We ran DFT-r2SCAN on Ca3Cu2Zn2P4 in P-3m1 and found that its mean atomic volume is 18.6 Å³/atom. In experiments on it, the volume is 18.71 Å³/atom (diffraction).

We ran DFT-r2SCAN on ordered Hf<sub>1.5</sub>Zr<sub>0.5</sub>Si in Fmm2 and found that its mass density is 10.08 g/cm^3, its mean nearest-neighbour distance is 2.733 Å, its average distance from Hf to its 15 nearest neighbors is 3.179 Å and its average distance from Zr to its 15 nearest neighbors is 3.181 Å.

We ran DFT-r2SCAN on BaSrScNbO6 in Cm and found that its mean atomic volume is 13.6 Å³/atom.

We ran AM05 on TiSnO4 in I-4m2 and found that its mean atomic volume is 13.0 Å³/atom.

When Ni3InAl2 in P4/mmm is calculated with DFT-r2SCAN, the mean atomic volume is 12.9 Å³/atom.

When In<sub>4</sub>NSb<sub>3</sub> in Pmm2 is calculated with SevenNet-l3i5 (machine-learned potential), the formation energy from the elements is 0.08 eV per atom.

We ran DFT-HSE06 on Be<sub>2</sub>PN<sub>3</sub> in Cmc2<sub>1</sub> (under an applied pressure of 2.5 GPa) and found that its calculated VBM–CBM gap is 6.32 eV.

We ran GW (G0W0@HSE06) on KB<sub>2</sub>NbO<sub>6</sub> in R-3 and found that its calculated minimum direct band gap is 5.338 eV.

When ordered In<sub>0.2</sub>Ga<sub>0.8</sub>Sb in I-4m2 is calculated with r2SCAN+SOC, the mean atomic volume is 30.1 Å³/atom.

When YIn<sub>2</sub>Ga<sub>2</sub>N<sub>5</sub> in Imm2 (in the ScIn<sub>2</sub>Ga<sub>2</sub>N<sub>5</sub> lattice) is calculated with DFT-HSE06, the calculated VBM–CBM gap is 1.69 eV.

We ran PET-OMAD-S (machine-learned potential) on W<sub>2</sub>Se<sub>5</sub>O in I4/mmm and found that its Hill-averaged shear modulus G<sub>H</sub> is 22.36 GPa, its VRH-averaged elastic modulus E is 62.32 GPa, its max. Γ phonon freq. (computed cell) is 671.6 1/cm and its Poisson's ratio ν<sub>H</sub> in the Hill approximation is 0.394.

We ran DFT-PBEsol on NiCu<sub>2</sub> in I4/mmm (uniaxial [110] strain of -2.4%) and found that its mean atomic volume is 10.9 Å³/atom.

When Y<sub>2</sub>C<sub>3</sub>N<sub>6</sub> in C2/m is calculated with DFT-r2SCAN, the d<sub>min</sub>(N–first shell) is 1.207 Å and the longest N–neighbour distance in the first coordination sphere is 1.240 Å.

We ran DFT-PBEsol on Y2O2ClBr in P4mm and found that its B<sub>0</sub> is 36 GPa.

When Al<sub>5</sub>B<sub>2</sub>P<sub>2</sub>As<sub>5</sub> in R3m is calculated with SCAN0, the calculated minimum direct band gap is 1.944 eV.

We ran DFT (LDA) on Ba<sub>2</sub>Mg<sub>3</sub>Ga in R-3m and found that its mean atomic volume is 28.3 Å³/atom.

When Sc<sub>6</sub>Au<sub>4</sub>AlIn in I4/mmm is calculated with DFT-PBEsol, the elastic stiffness coefficient c<sub>33</sub> is 120.2 GPa, the elastic stiffness coefficient c<sub>44</sub> is 55.93 GPa, the Poisson's ratio ν<sub>H</sub> in the Hill approximation is 0.332, the speed of sound (longitudinal, polycrystalline) is 4.201 km s⁻¹, the aggregate shear-wave velocity V<sub>S</sub> is 2.108 km s⁻¹ and the Debye temperature (elastic) is 261.9 K.

We ran DFT-HSE06 on MnFe7 in Fm-3m and found that its magnetization M is 3.18 μ_B/atom.

When LaY<sub>2</sub>Tl<sub>3</sub>S<sub>3</sub>TeSe<sub>2</sub> in Cm is calculated with DFT-HSE06, the calculated VBM–CBM gap is 2.09 eV.

We ran DD-RSH-CAM on YTeBr in Pmmn (under biaxial strain of +2% in the (001) plane) and found that its calculated VBM–CBM gap is 2.70 eV.

We ran PET-OMat-S (machine-learned potential) on CaAgLaGa in F-43m and found that its speed of sound (longitudinal, polycrystalline) is 3.657 km s⁻¹, its aggregate shear-wave velocity V<sub>S</sub> is 1.964 km s⁻¹ and its Debye temperature (elastic) is 219.1 K.

We ran PET-OMat-S (machine-learned potential) on Ir2RhZn in Pmm2 and found that its mean atomic volume is 14.3 Å³/atom.

We ran DFT-r2SCAN on CaMg<sub>2</sub>Al<sub>2</sub>Se<sub>6</sub> in P1 and found that its calculated minimum direct band gap is 2.500 eV.

We ran GAM on Co<sub>3</sub>Pd in Immm and found that its mean atomic volume is 12.5 Å³/atom.

We ran DFT-r2SCAN on RbInBr<sub>6</sub> in P1 and found that its mean atomic volume is 40.7 Å³/atom.

When Fe<sub>2</sub>Co in P-3m1 is calculated with DFT-HSE06, the calculated VBM–CBM gap is 0.00 eV.

When W<sub>3</sub>Fe<sub>5</sub> in P4/mmm (under an applied pressure of 3 GPa) is calculated with WC, the calculated VBM–CBM gap is 0.00 eV.

We ran DFT-PBEsol on LuSc<sub>2</sub>InN<sub>4</sub> in P4/mmm and found that its lowest zone-centre optic mode frequency (negative when imaginary) is 120.2 1/cm, its directionally averaged lattice thermal conductivity κ<sub>L</sub> at 300 K is 13.11 W/m·K, its κ<sub>ph</sub>(300 K) perpendicular to the c axis is 13.30 W/m·K, its c-axis component of the lattice thermal conductivity tensor at 300 K is 12.72 W/m·K and its average lattice thermal conductivity of the isotopically pure crystal at 300 K is 13.12 W/m·K.

We ran DSH on Au<sub>2</sub>S<sub>2</sub>IBr in P1 and found that its calculated VBM–CBM gap is 1.06 eV.

We ran SG4 on In3B2AsSb4 in R3m and found that its density of states within about 0.2 eV of the Fermi energy is 0.199 states/eV per atom.

When LiO in P42/mnm (+1.6% uniaxial strain along [100]) is calculated with DFT-PBEsol, the mean atomic volume is 9.6 Å³/atom. In experiments on unstrained LiO (P63/mmc), the volume is 8.47 Å³/atom (diffraction).

When Heusler ScPd<sub>2</sub>Sn in Fm-3m (uniaxial [001] strain of +1%) is calculated with DFT (LDA), the density of states within about 0.2 eV of the Fermi energy is 0.498 states/eV per atom and the ⟨v<sub>F</sub>⟩ is 4.899 10⁵ m/s.